1. GaF3 [R-3c]: PET-OMat (a learned potential that was trained on PBE), at its own relaxed structure and not DFT's formation energy -2.57 eV per atom [experiment: formation enthalpy = -1163 kJ/mol (298 K)]
2. CaZn2N2 [P-3m1]: BEEF-vdW lattice constant a 3.491 Å, lattice constant c 6.068 Å [experiment: a = 3.464, c = 6.01 Å (powder X-ray diffraction)]
3. InSb: AM05 lattice constant a 6.539 Å [experiment: a = 6.478 Å (zincblende)]
4. θ-Fe3C: DFT (PBE) net magnetic moment 1.38 μB per atom [experiment: saturation moment per atom = 1.2 μB (cementite, 291 K, average per Fe atom at 18 C)]
5. potassium blue bronze (K3Mo10O30): SCAN net magnetic moment 0.00 μB per atom
6. wurtzite-derived BeSiN2: RPBE formation energy -1.03 eV per atom
7. CuSe3Br [Pmna]: RPBE (remark: it relaxed far from the starting structure) isotropic shear modulus 6.09 GPa, isotropic Young's modulus 15.7 GPa, isotropic Poisson's ratio 0.286, elastic constant C11 54.3 GPa, elastic constant C12 6.6 GPa, elastic constant C13 10.7 GPa
8. polydymite (Ni3S4): DFT (PBE) volume 15.1 Å³ per atom [experiment: volume = 15.10 Å³/atom (diffraction)]
9. Ca10Ge16B6O51 [Pba2]: r2SCAN+D3 formation energy -2.47 eV per atom
10. Cd12Ge17B8O58 [P-4]: MS2 lattice constant a 14.945 Å, lattice constant c 4.713 Å [experiment: a = 14.928, c = 4.697 Å (293 K, diffraction)]
11. Hf3Ge2 [P4/mbm]: HSEsol lattice constant a 7.066 Å, lattice constant c 3.684 Å [experiment: a = 7.06, c = 3.72 Å (U3Si2 type)]
12. orthorhombic Ru2Si3: DFT (PBEsol) lattice constant a 11.022 Å, lattice constant b 8.938 Å, lattice constant c 5.517 Å [experiment: a = 10.991, b = 8.905, c = 5.495 Å (diffraction, on the paper's own axes)]
13. monoclinic BiMnO3 [C2/c]: AM05 volume 12.0 Å³ per atom
14. cubic BaTiO3 [Pm-3m]: rev-vdW-DF2 volume 12.8 Å³ per atom [experiment: volume = 12.86 Å³/atom (diffraction)]
15. malayaite (CaSnSiO5): r2SCANh lattice constant a 6.681 Å, lattice constant b 8.879 Å, lattice constant c 7.159 Å, cell angle β 113.50 degrees [experiment: a = 6.668 Å (X-ray diffraction, on the paper's own axes)]
16. Ni: PBEsol, at 300 K with vibrations, on the crystal relaxed again in that volume 10.5 Å³ per atom [experiment: volume = 10.94 Å³/atom (diffraction)]